Computed values

* Hg3AsSe3SI (P6_3mc), 2D slab, thickness of 2 layers: PBEsol+D3(BJ) (remark: doubtful) VBM depth below vacuum 5.27 eV
* Hf5CN4 (R-3m): DFT-PBEsol a-axis lattice constant 3.197 Å, c-axis lattice parameter 39.02 Å
* Nb4TaVC2N4 (Cm): DFT-r2SCAN formation enthalpy -1.00 eV/atom
* WSSe (Cm), 2D slab, thickness of 2 layers: r2SCAN+D3(BJ) computed band-gap energy 1.40 eV [expt.: WSSe (P3m1): optical gap = 1.9 eV (film, 1 layer, 0 K, photoluminescence)]
* Zn3CdAs8 (C222), neutral Zn vacancy defect (Vac_{Zn}) (site 2 of 2), 24-atom cell, chemical potentials of the pure elements: PET-OMat-S (machine-learned potential) formation energy E_f 1.03 eV
* SrPbHfTiO6 (Pmmm): SevenNet-l3i5 (machine-learned potential) (remark: doubtful: the cell and its end members may not have kept one structure) energy of mixing ΔE_mix (reference states: Sr2HfTiO6 and Pb2HfTiO6, both in space group P4/mmm) -1.146 meV atom⁻¹
* Sc2AlGaO6 (Cm): r2SCAN0 computed band-gap energy 6.91 eV
* ZrSeTe (P3m1), sheet, 2 layers: PBE+D3(BJ) mean nearest-neighbor separation 2.753 Å, thickness t measured between outermost atomic centres 9.788 Å, average interlayer distance d 6.364 Å